DFT results

At the optB88-vdW level, Mo₂ReS₈W [Cm] shows a DOS within ~0.4 eV of EF of 0.469 states/eV per atom.
At the r²SCAN+D3(BJ)-ATM level, InRh₄Se₈ [F-43m] shows a DOS within ~0.4 eV of EF of 0.535 states/eV per atom.
At the r²SCAN+SOC level, Ge₂Sn [Cm] shows a DOS within ~0.4 eV of EF of 0.083 states/eV per atom.
According to SOGGA11, a neutral H self-interstitial in Ca₅Ge₃H [I4/mcm] (36-atom cell, from the pure elements) (remark: doubtful: it includes the strain energy of another functional's geometry) has a ΔEf of 0.2 eV.
According to PBEsol+SOC, Co₃VZr₂ [R-3m] has a DOS within ~0.4 eV of EF of 1.065 states/eV per atom.
At the SevenNet-l3i5 (machine-learned potential) level, Re at the Sn position in Sb₂SnTe₄ [R-3m] (1 in 4) (remark: doubtful: it includes the strain energy of another functional's geometry) shows an energy of substitution of 1.9 eV.
According to r2SCAN, the GaMg₂ (10-10) surface [P-62m] (4.7 Å film) has a DOS within ~0.2 eV of EF of 0.499 states/eV per atom.
At the PBEsol level, ordered Sr₀.₅Ca₀.₅Y₂O₄ [Amm2] shows an enthalpy of formation of -3.4 eV per atom.
At the HSE06 level, Mg at the Ti position in ordered Zr₀.₅Ti₀.₅Fe [P4/mmm] (1 in 8) shows a DOS within ~0.4 eV of EF of 0.167 states/eV per atom.
According to r2SCAN, the Br₂Po₂Th (110) surface [C2/m] (11.8 Å film) has a work function Φ of 5.3 eV.
According to MACE-MPA-0 (machine-learned potential), Ga₄LaSc₂ [Immm] has a volume per atom of 22 Å³ per atom.
According to PET-OMat-S (machine-learned potential), SrZrPI [R3m] has a volume per atom of 28 Å³ per atom.
At the AM05 level, ScNiSi [Imma] shows a DOS within ~0.4 eV of EF of 0.703 states/eV per atom.
At the PET-OMAD-S (machine-learned potential) level, Ga₄LiMgRh₈Zn₂ [I4/mmm] shows a polycrystalline transverse sound velocity of 2.927 km/s and a Debye temperature from elastic constants of 411.4 K.
At the HSE06 level, Al₇As₈Cd₂GeS₂ [R3m] (middle pair) (remark: doubtful: it includes the strain energy of another functional's geometry) shows a defect pairing energy (negative when pairing is favourable) of 0.052 eV.
At the r2SCAN level, the Fe₅Hf₆Ni (001) surface [Immm] (13.2 Å film) shows a work function Φ of 4.3 eV.
According to PBEsol, ordered Mg₀.₅Cd₀.₅S₀.₅Te₀.₂₅Se₀.₂₅ [Pm] has a bulk modulus B0 of 51 GPa.
According to PBEsol+D3, BrCdClFK [Pm] (remark: doubtful: it includes the strain energy of another functional's geometry) has a KCdFCl₂–KCdFBr₂ mixing energy (P21/m endmembers as reference) of 1.989 meV/atom.
According to HSE06, Fe at the vanadium position in α-O₈V₂Zn₃ (1 in 4) has a computed largest eigenvalue gap in the neighborhood of the Fermi level of 2.270 eV, a computed ε(lowest unoccupied) − ε(highest occupied) of 2.270 eV, a total spin moment ms of the cell of 3 Bohr magnetons and a largest atomic spin magnetic moment of 2.378 Bohr magnetons. As measured, undoped O8V2Zn3 (Cmce) has a band gap of 2.96 eV (powder, UV-vis absorption edge with integrating sphere).
According to PBEsol, Ni₉Ti₂Y [R-3m] has a volume per atom of 12 Å³ per atom.
At the r2SCAN level, ordered Sc₀.₂₅Al₀.₇₅N [Amm2] shows a computed largest eigenvalue gap in the neighborhood of the Fermi level of 3.388 eV and a computed ε(lowest unoccupied) − ε(highest occupied) of 3.388 eV.
According to LDA, the Au₂Ba₂Sn (100) surface [Immm] (9.5 Å film) has a work function Φ of 2.6 eV.
At the r2SCAN level, Al at the Si position (site 1 of 3) in Pt₃Si₃Ti₂Zr [P3m1] (1 in 12) shows an energy of substitution of 0.6 eV.
According to r2SCAN, Cl substituting for F in LiBiF4 [I41/a] (1 in 16) has a computed largest eigenvalue gap in the neighborhood of the Fermi level of 5.170 eV and a computed ε(lowest unoccupied) − ε(highest occupied) of 5.170 eV.
At the r²SCAN+SOC level, a neutral Pt monovacancy in Cu₃Pt₄W [C2/m] (32-atom cell) shows a DOS within ~0.4 eV of EF of 0.528 states/eV per atom.
According to HSE03, the O₆PbRuTe (11-20) surface [P312] (10.5 Å film) has a largest atomic spin magnetic moment of 1.494 Bohr magnetons.
At the LDA level, Ir at the Cd position in greenockite (CdS) (1 in 18) shows a total spin moment ms of the cell of 3 Bohr magnetons and a largest atomic spin magnetic moment of 1.653 Bohr magnetons.
According to PBEsol, a neutral Al monovacancy (site 2 of 4) in Al₈Ca₃La [R3m] (48-atom cell) has a DOS within ~0.4 eV of EF of 0.534 states/eV per atom.
According to PBEsol, the (11-20) surface of PtAu2 [P-3m1] (4.3 Å film) has a work function Φ of 5.2 eV.
At the HSE06 level, a neutral O interstitial in SrPdAg4 [F-43m] (24-atom cell, from the pure elements) (remark: doubtful: it includes the strain energy of another functional's geometry) shows a ΔEf of -1.1 eV.
According to PBEsol, the (10-10) surface of Pb2Sn4S3Se3 [P-3m1] (10.8 Å film) has a surface energy σ of 0.4 J/m^2.
At the MACE-MPA-0 (machine-learned potential) level, Ag₂CdS₄Si [Pmn2₁] shows a Hill shear modulus of 15.36 GPa, a Young's modulus E in the Hill approximation of 41.96 GPa and a Hill-averaged Poisson ratio of 0.366.